Simulation summary

Hf₂ZrCo in No. 36, uniaxial [100] strain of -1.6% by DFT (r2SCAN) -> theoretical band gap Eg 0.00 eV
reidite (zirconium orthosilicate), ε_biax = +1.5% in the (110) plane by mBJ -> theoretical band gap Eg 5.13 eV; vs experiment: unstrained ZrSiO4 (body-centred tetragonal, I41/amd): band gap 6.5 eV (approximate experimental value)
SrZrO₃ (strontium zirconium oxide) in No. 62 by DFT (r2SCAN) -> theoretical band gap Eg 4.29 eV
Tl2SiS3 in C2/m, on the lattice of Cs2SiS3 by hybrid DFT (HSE06) -> theoretical band gap Eg 3.32 eV; vs experiment: unstrained Tl2SiS3 (P-1): band gap 2.6 eV
Pb₄SnSe₅ in No. 166, external pressure of 1.5 GPa by r2SCAN+rVV10 -> theoretical band gap Eg 0.27 eV
W₂Co₃Cu in No. 166, at the lattice parameters of Nb₂Co₃Cu by hybrid DFT (HSE06) -> theoretical band gap Eg 0.00 eV
Rb₃TcO₄ in No. 121, +2% [100] uniaxial strain, lateral dimensions fixed by WC -> theoretical band gap Eg 0.65 eV
InGaAl₅Sb₇ in No. 160 by GW (G0W0@r2SCAN) -> theoretical band gap Eg 1.19 eV
In₂Al₅Sb₆As in No. 160, ε_biax = -4.5% in the (0001) plane by r2SCAN-L -> theoretical band gap Eg 0.18 eV
Ag₂Al in No. 59, ε_biax = -0.5% in the (001) plane by hybrid DFT (HSE06) -> theoretical band gap Eg 0.00 eV
C₂As₂F₁₂N₂Te₄ in No. 14, external pressure of 3 GPa by r2SCAN+D4 -> theoretical band gap Eg 1.57 eV
Co7Sn in Fm-3m, on the lattice of Pd7Sn by optB88-vdW+SOC -> theoretical band gap Eg 0.00 eV
La₃CoGa₅ in No. 189 by MVS -> theoretical band gap Eg 0.00 eV
Ba₅AuZn₄ in No. 123, uniaxial [100] strain of +0.75% by hybrid DFT (HSE06) -> theoretical band gap Eg 0.00 eV
Mg₂Hf₂Pt₄SbAs₃ in No. 5, ε_biax = -0.8% in the (001) plane by DFT (PBEsol) -> theoretical band gap Eg 0.00 eV
MnAgCuAl in No. 216, ε_biax = -2% in the (001) plane by PBEsol+SOC -> theoretical band gap Eg 0.00 eV
B20 manganese monogermanide, uniaxial [001] strain of -3% by hybrid DFT (HSE06) -> theoretical band gap Eg 0.00 eV; vs experiment: unstrained MnGe (P213): band gap 0 eV (a metal, no gap)
Fe₃Pd₄Si in No. 139 by OFR2 (remark: not the ground state) -> theoretical band gap Eg 0.00 eV
Ba3SrCu4O8 in Cm, +3% biaxial strain in the (010) plane by DFT (r2SCAN) -> theoretical band gap Eg 0.00 eV
Ga₃B₂Sb₅ in No. 119, at the lattice parameters of Al₃B₂Sb₅ by hybrid DFT (HSE06) -> theoretical band gap Eg 0.56 eV
Hf₃Pd in No. 223 by HSE03 -> theoretical band gap Eg 0.00 eV
C₂₆H₁₂Cl₄GaSe₁₄ in No. 11 by HSE06+D3(BJ) -> theoretical band gap Eg 0.00 eV
Ti10Zn8InGa in I4/mmm by r2SCAN+SOC -> theoretical band gap Eg 0.00 eV
Ta₂V₃N₅ in No. 187 by DFT (PBEsol) -> theoretical band gap Eg 0.00 eV
NaBiS₂ (sodium bismuth disulfide) in No. 6 by hybrid DFT (HSE06) -> theoretical band gap Eg 1.79 eV; vs experiment: NaBiS2 (alloy, Fm-3m): band gap 1.4 eV (nanostructure, optical absorption)
Hg₃Zn₃SSe₅ in No. 156, ε_biax = +3.6% in the (0001) plane by GW (G0W0@r2SCAN) -> theoretical band gap Eg 0.41 eV
Mo3B4 in Immm, on the lattice of Cr3B4 by hybrid DFT (HSE06) -> theoretical band gap Eg 0.00 eV
CaTe in R-3m by HSE12s -> theoretical band gap Eg 3.02 eV; vs experiment: CaTe (Fm-3m): optical gap 4.1 eV
RuAg2O5 in I4mm by rev-vdW-DF2 -> theoretical band gap Eg 0.00 eV
fluorite-type stannic oxide by rev-vdW-DF2 -> theoretical band gap Eg 0.00 eV; vs experiment: SnO2 (P42/mnm): band gap 3.5 eV (approximate)
Al3B3Sb4As2 in P3m1, -2.4% biaxial strain in the (0001) plane by MN15-L -> theoretical band gap Eg 0.00 eV
CsNa₂VSe₄ in No. 121 by PBEsol+DMFT -> theoretical band gap Eg 1.15 eV